{"formula": "K₂Na₂OI₂", "sg": "#139", "case": "+3.6% biaxial strain in the (001) plane", "xc": "r²SCAN+D3(BJ)", "calculated E_gap [eV]": 1.96}
{"formula": "ZrS₂", "case": "two-dimensional crystal, on the lattice of PtS2", "xc": "HSEsol", "calculated E_gap [eV]": 1.55}
{"formula": "Zr2N2O", "sg": "I4/mmm", "xc": "HSE06", "calculated E_gap [eV]": 2.70}
{"formula": "ZrBr₄", "sg": "#13", "xc": "GLLB-SC", "calculated E_gap [eV]": 4.70}
{"formula": "Ag₂PbO₂", "sg": "#15", "xc": "HSE06@PBE", "calculated E_gap [eV]": 2.44}
{"formula": "LiBiO₃", "sg": "#167", "case": "at 7.5 GPa", "xc": "optB86b-vdW", "calculated E_gap [eV]": 0.97, "lab value": "LiBiO3 (Pccn) at ambient pressure: optical gap 1.8 eV (diffuse reflectance)"}
{"formula": "PbAl₂ZrO₆", "sg": "#155", "xc": "PBEsol", "calculated E_gap [eV]": 2.22}
{"formula": "BaCaTi₂O₆", "sg": "#123", "case": "+2% uniaxial strain along [001]", "xc": "PBE", "calculated E_gap [eV]": 1.77}
{"formula": "HfZrO₄", "sg": "#115", "case": "+1.5% biaxial strain in the (100) plane", "xc": "HSE06", "calculated E_gap [eV]": 5.91}
{"formula": "GaB₅N₄P₂", "sg": "#156", "xc": "LDA", "calculated E_gap [eV]": 0.00}
{"formula": "Rb2NbCl6", "sg": "Fm-3m", "xc": "PBEsol", "calculated E_gap [eV]": 0.00}
{"formula": "Pt₈GeSi₇", "sg": "#8", "case": "+0.5% biaxial strain in the (010) plane", "xc": "PBEsol", "calculated E_gap [eV]": 0.00}
{"formula": "KSnH₃", "sg": "#221", "xc": "PBEsol", "calculated E_gap [eV]": 0.00}
{"formula": "Co₃NiSi₄", "sg": "#146", "case": "on the lattice of Co3PtSi4", "xc": "PBEsol", "calculated E_gap [eV]": 0.00}
{"formula": "Ge₄SSeTe₂", "sg": "#6", "case": "-1% biaxial strain in the (001) plane", "xc": "LDA", "calculated E_gap [eV]": 0.34}
{"formula": "W₃GaN", "sg": "#221", "xc": "PBEsol", "calculated E_gap [eV]": 0.00}
{"formula": "WMoS₂Se₂", "sg": "#8", "case": "+3.6% uniaxial strain along [001]", "xc": "GW (G₀W₀@PBEsol)", "calculated E_gap [eV]": 1.11, "lab value": "WMoS2Se2 (alloy, P63/mmc): optical gap 1.74 eV (nanostructure, UV-Vis absorbance)"}
{"formula": "YTaO4", "sg": "P-4m2", "case": "at 9 GPa", "xc": "HSE06@PBE", "calculated E_gap [eV]": 4.35, "lab value": "YTaO4 (phase not stated) at ambient pressure: optical gap 5.0 eV (luminescence excitation spectrum)"}
{"formula": "TiGeSi₄N₈", "sg": "#216", "xc": "PBE", "calculated E_gap [eV]": 2.98}
{"formula": "Sc₂BiAlO₆", "sg": "#146", "case": "+4.5% shear strain between [11-20] and [0001]", "xc": "r²SCANh", "calculated E_gap [eV]": 3.58}
{"formula": "TaWTi₆C₈", "sg": "#10", "xc": "PBEsol", "calculated E_gap [eV]": 0.00}
{"formula": "Cd₂TiSnO₆", "sg": "#146", "case": "+2% biaxial strain in the (0001) plane", "xc": "LDA", "calculated E_gap [eV]": 1.93}
{"formula": "cubic perovskite BaZrO₃", "xc": "B3LYP", "calculated E_gap [eV]": 4.95, "lab value": "band gap 5.3 eV (cubic perovskite)"}
{"formula": "Ga4TeSe3", "sg": "P3m1", "xc": "MS2", "calculated E_gap [eV]": 0.83}
{"formula": "Ge7Si", "sg": "Cmm2", "case": "+2% biaxial strain in the (001) plane, other dimensions held", "xc": "MS2", "calculated E_gap [eV]": 0.19}
{"formula": "NiO", "sg": "#136", "case": "on the lattice of ZnO", "xc": "PBE", "calculated E_gap [eV]": 0.00, "lab value": "unstrained NiO (rocksalt (cubic), Fm-3m): band gap 4.0 eV"}
{"formula": "antiperovskite Na₃OCl", "case": "-2% biaxial strain in the (111) plane", "xc": "GW (G₀W₀@PBEsol)", "calculated E_gap [eV]": 4.21}
{"formula": "Rb₂CsScF₆", "sg": "#87", "case": "+2.4% biaxial strain in the (110) plane, other dimensions held", "xc": "HSE06", "calculated E_gap [eV]": 7.86}
{"formula": "CdZn3S2Se2", "sg": "R3m", "xc": "HSE06", "calculated E_gap [eV]": 2.39}
{"formula": "Sn2OF5", "sg": "C2/m", "xc": "mBJ", "calculated E_gap [eV]": 2.70}
{"formula": "SnSe", "case": "two-dimensional crystal", "xc": "HSE03", "calculated E_gap [eV]": 1.00}
{"formula": "GeBi₂Te₄", "case": "two-dimensional crystal, -1.6% uniaxial strain in its plane, at right angles to a shortest lattice vector", "xc": "HSE06@PBE", "calculated E_gap [eV]": 1.39}